DFT results

With HSE06 hybrid DFT, we obtain for intermetallic Ca2MgPd2 (Immm) a calculated electronic band gap of 0.00 eV.
Calculations on the (10-10) surface of intermetallic Zr2NiZn3 (P63/mmc) (film 8.8 angstroms in thickness) with HSE06 hybrid DFT yield a calculated electronic band gap of 0.00 eV.
With GGA-PBEsol, we obtain for the (010) surface of Fe4Ni5 (Immm) (4.4 Å film) a calculated electronic band gap of 0.00 eV.
Calculations on the (001) surface of lithium oxide Li2O (P42/mnm) (film 4.6 angstroms in thickness) with HSE06 hybrid DFT yield a calculated electronic band gap of 3.90 eV. As measured, bulk Li2O (Fm-3m) has a band gap of 8.0 eV.
With mBEEF, we obtain for the (100) surface of intermetallic TaRh2Ni (I4/mmm) (film 7.7 angstroms in thickness) a calculated electronic band gap of 0.00 eV.
With B3LYP, we obtain for Cs4Na2Li2TeSe3 (Fmm2) a calculated electronic band gap of 3.66 eV.
With HSE06 hybrid DFT, we obtain for the (11-20) surface of intermetallic AgAl6 (R-3m) (film 5.7 angstroms in thickness) a calculated electronic band gap of 0.00 eV.
With HSE06 hybrid DFT, we obtain for the (001) surface of Fe3Si4 (C2/m) (8.9 Å film) a calculated electronic band gap of 0.00 eV.
With GGA-PBEsol, we obtain for the magnesium lead fluoride Mg2PbF6 (P-31m) a calculated electronic band gap of 5.11 eV.
With MS1, we obtain for the magnesium tin nitride MgSnN2 (I-42d) a calculated electronic band gap of 1.36 eV. In experiments on MgSnN2 (alloy, Fm-3m), the band gap is 2.3 eV.
With HSE06 hybrid DFT, we obtain for the (010) surface of Cu2ZnSiS3Se (Cm) (film 11.1 angstroms in thickness) a calculated electronic band gap of 2.72 eV.
Calculations on Ru4Pt2CoNiAl8 (I4/mmm) with HSE06 hybrid DFT (remark: doubtful) yield a calculated electronic band gap of 0.00 eV.
Calculations on the (110) surface of VNi5 (C2/m) (9.4 Å film) with GGA-PBEsol yield a calculated electronic band gap of 0.00 eV.
With GGA-PBEsol, we obtain for ordered In0.8Al0.2P (I-4m2) a calculated electronic band gap of 0.96 eV. When In0.8Al0.2P (P63mc) is measured, the band gap is 1.8 eV (nanostructure, 300 K, broad cathodoluminescence peak assigned to the shell).
With HSE06 hybrid DFT, we obtain for intermetallic Hf4RhPd (Cmmm) a calculated electronic band gap of 0.00 eV.
Calculations on Mo2O2Br3Cl5 (P1) with revTPSS yield a calculated electronic band gap of 0.93 eV.
Calculations on MgPb3S3Se (Amm2) with HSEsol yield a calculated electronic band gap of 0.75 eV.
Calculations on a (100) film of intermetallic ScNiSn (t ≈ 10 Å, outermost Sn atoms replaced with In) with BEEF-vdW yield a calculated electronic band gap of 0.00 eV.
Calculations on the (11-20) surface of CsAuF6 (R-3m) (4.0 Å film) with TM yield a calculated electronic band gap of 2.78 eV.
With HSEsol, we obtain for the cadmium mercury telluride Cd2HgTe3 (Cmc21) a calculated electronic band gap of 1.02 eV.
With GLLB-SC, we obtain for a sheet of ordered WS1.5Te0.5 (C2/m) (1-layer-thick film) a calculated electronic band gap of 2.21 eV.
Calculations on the (11-20) surface of strontium magnesium fluoride SrMg2F6 (P-31m) (film 10.5 angstroms in thickness) with DFT-LDA yield a calculated electronic band gap of 5.85 eV.
Calculations on the (010) surface of Ge3Te4 (C2/m) (9.9 Å film) with HSE06 hybrid DFT yield a calculated electronic band gap of 0.00 eV.
Calculations on Y2CoNiSn (Pm) with GGA-PBEsol yield a calculated electronic band gap of 0.00 eV.
With GGA-PBEsol, we obtain for BaMgSi (Pnma) (remark: doubtful: the gap is so narrow that the bands may be crossed or inverted) a calculated electronic band gap of 0.05 eV.
With HSE06 hybrid DFT, we obtain for intermetallic Pd3NiZn2 (Cmmm) a calculated electronic band gap of 0.00 eV.
Calculations on fergusonite GdNbO4 with HSEsol (remark: doubtful: the k-points may have missed a band edge, or a crossing of bands) yield a calculated electronic band gap of 5.10 eV. As measured, it has a band gap of 4.93 eV (monoclinic fergusonite, powder, UV-vis diffuse reflectance).
With HSE06+D3, we obtain for a sheet of PdP2S6 (C2) (3 layers) a calculated electronic band gap of 1.43 eV.
With PBEsol+DMFT, we obtain for the (10-10) surface of Fe6SiGe2 (P-62m) (film 11.2 angstroms in thickness) a calculated electronic band gap of 0.00 eV.
Calculations on a (10-10) film of zirconium aluminum arsenide Zr6AlAs2 (ca. 13 Å thick, in the ordered crystal's own setting, outermost Zr sites occupied by Ti) with r2SCAN meta-GGA yield a calculated electronic band gap of 0.00 eV.
Calculations on the magnesium vanadium oxide Mg3V2O8 (R-3m) with GGA-PBEsol yield a calculated electronic band gap of 3.36 eV. As measured, Mg3V2O8 (Cmce) has an optical gap of 3.85 eV (fundamental absorption boundary, optical absorption).
With GGA-PBEsol, we obtain for the (100) surface of SrAu2P (I-4m2) (8.7 Å film) a calculated electronic band gap of 0.00 eV.